First-principles data

1. orthorhombic Ti2ZrBa3O9 (space group No. 38): PBE length of lattice vector a 4.101 Å, unit-cell edge length b 17.49 Å, c-axis length 5.853 Å, density 5.878 g cm⁻³, mean nearest-neighbour (NN) spacing 2.135 Å
2. tetragonal V2AgLaO6 (space group No. 123): PBE length of lattice vector a 3.845 Å, c-axis length 7.714 Å, density 6.474 g cm⁻³, mean nearest-neighbour (NN) spacing 2.063 Å, shortest V–X distance (X in the first shell) 1.840 Å, longest V bond length in the first coordination shell 2.017 Å
3. tetragonal Zn4PbSe5 (space group No. 139), at 4 GPa: PBEsol length of lattice vector a 3.844 Å, c-axis length 26.49 Å, density 7.327 g cm⁻³, mean nearest-neighbour (NN) spacing 2.561 Å, shortest Se–X distance (X in the first shell) 2.513 Å, longest Se bond length in the first coordination shell 2.855 Å
4. W3MoGeSi7 (space group Cm), +1.2% biaxial strain in the (001) plane: r²SCAN length of lattice vector a 12.62 Å, unit-cell edge length b 3.264 Å, c-axis length 8.463 Å, density 9.130 g cm⁻³, mean nearest-neighbour (NN) spacing 2.591 Å, shortest W–X distance (X in the first shell) 2.595 Å
5. trigonal Ge3Si2C (space group No. 156), +1% biaxial strain in the (11-20) plane: PBEsol length of lattice vector a 3.737 Å, c-axis length 9.238 Å, density 4.285 g cm⁻³, mean nearest-neighbour (NN) spacing 2.171 Å, shortest Si–X distance (X in the first shell) 1.899 Å, longest Si bond length in the first coordination shell 2.429 Å
6. trigonal Ga4N3As (space group No. 156): LDA length of lattice vector a 3.306 Å, c-axis length 11.30 Å, density 6.142 g cm⁻³, mean nearest-neighbour (NN) spacing 1.994 Å, shortest As–X distance (X in the first shell) 2.310 Å, longest As bond length in the first coordination shell 2.466 Å
7. monoclinic NiPd2CoGe4 (space group No. 6), +1.5% uniaxial strain along [001]: LDA length of lattice vector a 5.497 Å, unit-cell edge length b 3.365 Å, c-axis length 6.088 Å, density 9.157 g cm⁻³, mean nearest-neighbour (NN) spacing 2.375 Å, shortest Ni–X distance (X in the first shell) 2.399 Å
8. delta′-niobium mononitride (space group No. 194), +2% biaxial strain in the (0001) plane: r²SCAN length of lattice vector a 3.029 Å, c-axis length 5.527 Å, density 8.088 g cm⁻³, mean nearest-neighbour (NN) spacing 2.229 Å, shortest N–X distance (X in the first shell) 2.229 Å, longest N bond length in the first coordination shell 2.229 Å [experiment: unstrained NbN (hexagonal, P63/mmc): a = 2.968, c = 5.548 Å; unstrained NbN (phase not stated): density 8.41 g/cm³ (X-ray)]
9. monoclinic Sn2FeNaO6 (space group No. 15), +1.6% biaxial strain in the (001) plane: r²SCAN (remark: not the ground state) length of lattice vector a 11.70 Å, unit-cell edge length b 9.128 Å, c-axis length 5.698 Å, density 4.879 g cm⁻³, mean nearest-neighbour (NN) spacing 2.028 Å, shortest Fe–X distance (X in the first shell) 2.019 Å
10. monoclinic Hg2Pb2SeTe3 (space group No. 8), +2.4% uniaxial strain along [010]: PBE length of lattice vector a 16.01 Å, unit-cell edge length b 4.695 Å, c-axis length 7.864 Å, density 7.279 g cm⁻³, mean nearest-neighbour (NN) spacing 2.846 Å, shortest Hg–X distance (X in the first shell) 2.713 Å
11. cubic perovskite barium titanium oxide: PBE length of lattice vector a 4.022 Å, density 5.954 g cm⁻³, mean nearest-neighbour (NN) spacing 2.177 Å [experiment: a = 4.01 Å (cubic perovskite, just above 120 C), density 6.02 g/cm³ (cubic)]
12. orthorhombic cobalt monoboride (space group No. 62), at 10 GPa: r²SCAN length of lattice vector a 5.055 Å, unit-cell edge length b 3.018 Å, c-axis length 3.855 Å, density 7.877 g cm⁻³, mean nearest-neighbour (NN) spacing 1.937 Å, shortest B–X distance (X in the first shell) 1.825 Å [experiment: CoB (Pnma): a = 5.247, b = 3.045, c = 3.954 Å (Guinier powder XRD, on the paper's own axes); CoB (Pnma) at ambient pressure: density 7.25 g/cm³ (291 K)]
13. orthorhombic Li4TeSeO8 (space group No. 38), -1.5% biaxial strain in the (001) plane: PBEsol length of lattice vector a 6.180 Å, unit-cell edge length b 5.752 Å, c-axis length 8.869 Å, density 3.817 g cm⁻³, mean nearest-neighbour (NN) spacing 1.812 Å, shortest Se–X distance (X in the first shell) 1.662 Å
14. W3Mo2C5 (space group Cm): PBEsol length of lattice vector a 7.552 Å, unit-cell edge length b 2.900 Å, c-axis length 9.840 Å, density 13.00 g cm⁻³, mean nearest-neighbour (NN) spacing 2.185 Å, lattice angle β of the conventional cell 107.7 degrees
15. hexagonal InScN2 (space group No. 187), +1.2% uniaxial strain along [0001]: PBEsol length of lattice vector a 3.711 Å, c-axis length 4.702 Å, density 5.561 g cm⁻³, mean nearest-neighbour (NN) spacing 2.142 Å, shortest In–X distance (X in the first shell) 2.142 Å, longest In bond length in the first coordination shell 2.351 Å
16. monoclinic BiMn4B3O10 (space group No. 8): PBE+U length of lattice vector a 7.923 Å, unit-cell edge length b 15.78 Å, c-axis length 3.405 Å, lattice angle β of the conventional cell 100.2 degrees
17. trigonal Bi2AlGa (space group No. 156), -2.4% uniaxial strain along [0001]: PBEsol length of lattice vector a 4.497 Å, c-axis length 7.181 Å, density 6.797 g cm⁻³, mean nearest-neighbour (NN) spacing 2.726 Å, shortest Bi–X distance (X in the first shell) 2.718 Å, longest Bi bond length in the first coordination shell 2.737 Å
18. trigonal MoW3S7Se (space group No. 156): PBE+D3(BJ) length of lattice vector a 3.168 Å, c-axis length 24.41 Å, density 7.443 g cm⁻³, mean nearest-neighbour (NN) spacing 2.417 Å
19. monoclinic MoWO6 (space group No. 11), +2% biaxial strain in the (001) plane: rev-vdW-DF2 length of lattice vector a 3.917 Å, unit-cell edge length b 3.813 Å, c-axis length 13.80 Å, density 6.056 g cm⁻³, mean nearest-neighbour (NN) spacing 1.792 Å, shortest W–X distance (X in the first shell) 1.709 Å
20. orthorhombic Cu2SeBr2 (space group No. 47): r²SCAN+D3(BJ) length of lattice vector a 3.733 Å, unit-cell edge length b 3.828 Å, c-axis length 9.217 Å, density 4.613 g cm⁻³, mean nearest-neighbour (NN) spacing 2.352 Å, shortest Se–X distance (X in the first shell) 2.357 Å
21. orthorhombic Mg2Na4SeS3 (space group No. 42), +4.5% uniaxial strain along [010]: PBEsol length of lattice vector a 8.722 Å, unit-cell edge length b 9.270 Å, c-axis length 12.73 Å, density 2.037 g cm⁻³, mean nearest-neighbour (NN) spacing 2.636 Å, shortest Mg–X distance (X in the first shell) 2.539 Å
22. Hf4ZrFeAs9 (space group P4/n): PBE length of lattice vector a 8.276 Å, c-axis length 8.152 Å
23. tetragonal Cu4PtPdCo2 (space group No. 99): PBE length of lattice vector a 2.683 Å, c-axis length 14.13 Å, density 10.99 g cm⁻³, mean nearest-neighbour (NN) spacing 2.555 Å, shortest Pt–X distance (X in the first shell) 2.604 Å, longest Pt bond length in the first coordination shell 2.693 Å
24. InScPBr (space group P4mm): rev-vdW-DF2 length of lattice vector a 3.629 Å, c-axis length 8.417 Å, density 4.055 g cm⁻³, mean nearest-neighbour (NN) spacing 2.801 Å